First-principles data

Formula	Space group	Method	Remark	Mean atomic volume [Å³/atom]	observed
RbAuS	Cmcm, #63	vdW-DF3-opt2	-	29.2	volume = 29.63 Å³/atom (diffraction)
FeGa	Cmcm, #63	DFT-PBEsol	not the ground state	12.5	FeGa (R-3m): volume = 13.33 Å³/atom (diffraction)